Calculated properties

When a (11-20) slab of Al1 As1 In2 Sb2 in P3m1 (6.6 Å film) is calculated with GGA-PBEsol, the EA is 4.67 eV. When the (010) surface of Cd2ZnS2Se in Imm2 (12.1 Å film) is calculated with GGA-PBEsol, the ionization potential (IP) is 5.72 eV. When CsZnBAsPO8 in P1 is calculated with LDA, the alloy formation enthalpy from the P-1 parent compounds CsZnBP2O8 and CsZnBAs2O8 is 3.557 meV/atom. When the Pt-Cu-Al compound PtCuAl3 in P3m1 is calculated with GGA-PBE, the unit cell dimension a is 4.235 Å and the c lattice constant is 5.072 Å. We ran PW91 on Ga at the Al position (Ga_Al) in Ni-Cu-Al compound NiCuAl in I4mm (1 in 9) and found that its density of states within about 0.4 eV of the Fermi energy is 0.432 states/eV per atom. We ran GGA-PBE on a (11-20) slab of Cd2 Se1 Te1 in P3m1 (8.9 Å film) and found that its EA is 3.99 eV. When B substituting for Al (next to 4 Ag and 8 Al) in Ag3Al4 in I4/mmm (1 in 20) is calculated with r²SCAN, the density of states within about 0.4 eV of the Fermi energy is 0.316 states/eV per atom. When a (001) slab of hafnium oxide HfO2 in Pbca (5.1 Å film) is calculated with GGA-PBE, the ionization potential (IP) is 7.30 eV. When C at the N position (C_N) in B1 N1 S2 Ti4 in P-3m1 (1 in 4) is calculated with GGA-PBEsol, the unit cell dimension a is 3.195 Å, the c lattice constant is 11.14 Å, the average nearest-neighbor distance at the 6-coordinate dopant site is 2.133 Å and the relative variation of the volume per atom is 0.346 %. We ran GGA-PBEsol on galena (PbS) in Fm-3m and found that its volume per atom is 26.0 Å3/atom. As measured, it has a volume of 26.06 Å³/atom (250 K, diffraction). We ran PBE+D3(BJ) on a neutral Se vacancy defect (Vac_Se) (site 4 of 6) in Mo3 S2 Se6 W1 in P3m1 (36-atom cell, from the pure elements) and found that its formation energy E_f is 2.95 eV. When Ba1 Ga1 O6 Sr1 V1 in F-43m is calculated with TPSS (remark: doubtful: it includes the strain energy of another functional's geometry), the alloy formation enthalpy from the Fm-3m parent compounds Ba2GaVO6 and Sr2GaVO6 is 8.891 meV/atom. We ran GGA-PBEsol on the (100) surface of AgAuS in Cmcm (4.5 Å film) and found that its mean nearest-neighbour (NN) spacing is 2.325 Å, its vertical distance between the film's topmost and bottommost nuclei is 3.726 Å and its minimum interatomic distance is 2.310 Å. We ran optB88-vdW on the hafnium titanium tantalum silicide HfTi2TaSi8 in Pm and found that its density of states within about 0.4 eV of the Fermi energy is 0.366 states/eV per atom. We ran GGA-PBE on Sc at the Y position (Sc_Y) in B2 C2 Y1 in P4/mbm (1 in 8) and found that its density of states within about 0.4 eV of the Fermi energy is 0.176 states/eV per atom. We ran r2SCAN+D3(BJ) on a two-dimensional structure of S2 Se4 Sn3 in P-1 (2 layers) (remark: doubtful) and found that its harmonic mean of the directional hole effective masses is 0.419 m0. When a (10-10) slab of titanium molybdenum nitride TiMoN2 in P-3m1 (7.4 Å film) is calculated with GGA-PBEsol, the γ_surf is 2.31 J/m2. We ran r²SCAN on a neutral Li interstitial in ZrTe2 in P-3m1 (27-atom cell, Te-rich) (remark: doubtful: it includes the strain energy of another functional's geometry) and found that its formation energy E_f is -1.33 eV. When a neutral Te vacancy in Li3TlTe3 in Pm-3m (28-atom cell, from the pure elements) is calculated with PET-OMAD-S (machine-learned potential), the formation energy E_f is -0.11 eV. We ran LDA on a neutral Si vacancy defect (Vac_Si) in tin silicide Sn7Si in P-43m (32-atom cell) and found that its theoretical E_gap (HOMO-LUMO) is 0.000 eV. When a neutral Mo vacancy (site 2 of 2) in SnMoS2Se2 in P3m1 (36-atom cell, from the pure elements) is calculated with r2SCAN+rVV10, the formation energy E_f is 4.84 eV. When the indium gallium selenide InGaSe2 in P-3m1 is calculated with PET-OMat-S+D3(BJ) (machine-learned potential), the minimum optical phonon frequency ω_min at the Γ point (imaginary modes negative) is 17.74 cm^-1. When the (010) surface of Ni2GeSi in P21/m (3.4 Å film) is calculated with GGA-PBE, the mean nearest-neighbour (NN) spacing is 2.247 Å, the vertical distance between the film's topmost and bottommost nuclei is 2.942 Å and the minimum interatomic distance is 2.210 Å. We ran MACE-MPA-0 (machine-learned potential) on O at the N position (O_N) (site 1 of 2) in C1 Hf4 N2 in I-4m2 (1 in 10) and found that its substitution energy is -1.72 eV.